Within PBEsol with Hubbard-I f levels, YbAuHg [P-62m, No. 189] is found to have a theoretical Eg in the Hubbard-I limit (zero or 4f-level-limited) of 0.0 eV.

Ba3Sc2WO9 [P-3m1, No. 164] (gap: G0W0) was studied in the Bethe-Salpeter equation (on r²SCAN's bands), where its BSE-calculated electron–hole binding energy of the lowest-lying spin-singlet exciton equals 0.603 eV, its energy of the first bright exciton relative to the lowest singlet exciton equals 455 meV, its splitting between the lowest singlet and the first non-dark singlet equals 175 meV, its total oscillator strength of the lowest bright exciton equals 0.21 per nm³, its f_osc (first bright exciton, optimal polarization) equals 0.6 per nm³ and its E(S1) − E(T1) equals 291.5 meV.

LiSr2AgH6 [Fm-3m, No. 225] was studied in r²SCAN+rVV10, where its crystal density equals 4.20 g cm⁻³, its decomposition energy ΔEd (compound minus competing phases) equals 78 meV per atom and its cohesive energy (E_coh) equals 2.71 eV atom⁻¹.

Mg2Hg [Pnma, No. 62] was studied in DFT (r2SCAN), where its total solar absorptance of a smooth, flat surface equals 21 %, its plasmonic quality factor −ε1/ε2 at 555 nm equals 0.92, its R(555 nm) equals 77 %, its luminous transmittance in daylight (10 nm film) equals 16 % and its reflectance contrast between polarisations at 555 nm equals 1 points.

Within DFT (r2SCAN), Rb2Ca2W3O12 [P212121] is found to have an average volume per atom of 18.5 Å³/atom.

Within DFT (r2SCAN), SrRh3B2 [P6/mmm, No. 191] is found to have a bulk resistivity at room temperature of 12.2 μΩ cm.

Within DFT (r2SCAN), Ta4NiGe [I422, No. 97] is found to have a magnetic moment of 0.00 μB per atom.

Fe2VSi [Fm-3m, No. 225] was studied in DFT (r2SCAN), where its RMS Fermi velocity vF,rms equals 4.12 10⁵ m/s.

NbON [I41md] was studied in optB86b-vdW, where its theoretical minimum direct band gap equals 1.47 eV. Experimentally, NbON (P21/c) has a band gap of 2.1 eV (film).

chalcopyrite ZnSiAs2 was studied in hybrid DFT (HSE06), where its theoretical energy band gap equals 1.78 eV. Measurements on it find a band gap of 1.7 eV.

Within r²SCAN+rVV10, Rb4MgP2 [R-3m, No. 166] is found to have a magnetic moment of 0.00 μB per atom.

Within r²SCAN+rVV10, Cs2Sn2S5 [P-43m] is found to have a magnetic moment of 0.00 μB per atom.

SrTaH3 [Pm-3m] was studied in DFT-PBE, where its crystal density equals 7.37 g cm⁻³, its decomposition energy ΔEd (compound minus competing phases) equals 410 meV per atom, its cohesive energy (E_coh) equals 3.29 eV atom⁻¹ and its DOS at EF equals 0.61 per eV per atom.

ThBe2Ge2 [I4/mmm, No. 139] was studied in DFT (r2SCAN), where its crystal density equals 7.89 g cm⁻³, its decomposition energy ΔEd (compound minus competing phases) equals 88 meV per atom, its cohesive energy (E_coh) equals 4.60 eV atom⁻¹ and its DOS at EF equals 0.25 per eV per atom.

Within r²SCAN+rVV10 with independent particles and HSE06's gap, at long wavelengths, SbOF3 [P-1] is found to have an IPA birefringence Δn(0) in the static limit of 0.095 and an independent-particle refractive index in the long-wavelength limit of 1.62.

Within DFT (r2SCAN), Na2PtS2 [Cmc21] is found to have a crystal density of 5.07 g cm⁻³, a decomposition energy ΔEd (compound minus competing phases) of -30 meV per atom and a cohesive energy (E_coh) of 3.78 eV atom⁻¹.

SrHg3Ge [P4/nmm] was studied in DFT (r2SCAN), where its magnetic moment equals 0.00 μB per atom.

Within r²SCAN+rVV10, Bi2GeSe4 [R-3m, No. 166] is found to have a heat of formation of -0.36 eV atom⁻¹.

ScAsTe [P4/nmm, No. 129] was studied in DFT (r2SCAN), where its bulk resistivity at room temperature equals 44.1 μΩ cm.

Na2Al2O(BO3)2 [P-31c, No. 163] was studied in r²SCAN+rVV10, where its crystal density equals 2.56 g cm⁻³, its decomposition energy ΔEd (compound minus competing phases) equals 23 meV per atom and its cohesive energy (E_coh) equals 6.05 eV atom⁻¹. Experiment gives it a density of 2.532 g/cm³ (trigonal, powder, calculated from X-ray cell, X-ray Rietveld refinement).

TaNbO4Cl2 [P21/m, No. 11] was studied in r²SCAN+rVV10, where its effective mass of electrons equals 0.54 m0.

Within DFT (r2SCAN), BaMg2Ag2 [I4/mmm, No. 139] is found to have a ρel-ph (T = 300 K, lowest-resistivity direction) of 12.76 μΩ cm, a ratio of the resistivity along the least conductive direction to that along the most conductive of 1.48, a Ziman resistivity ρe-ph at T = 77 K (r²SCAN) of 2.77 μΩ cm, a r2SCAN relative temperature coefficient of the electron-phonon resistivity, d(ln ρ)/dT, at 300 K of 0.35 % per K, a τ_Drude (300 K, r2SCAN) of 14.8 fs and a Drude plasma frequency calculated with r2SCAN of 4.81 eV.

Within rev-vdW-DF2, Hf2AsS2 [R-3m, No. 166] is found to have a magnetic moment of 0.00 μB per atom.

KH2AsO4 [Fdd2] was studied in a switching path (energies and Berry phases in r²SCAN+rVV10), where its intrinsic coercive field equals 27.4 MV/cm.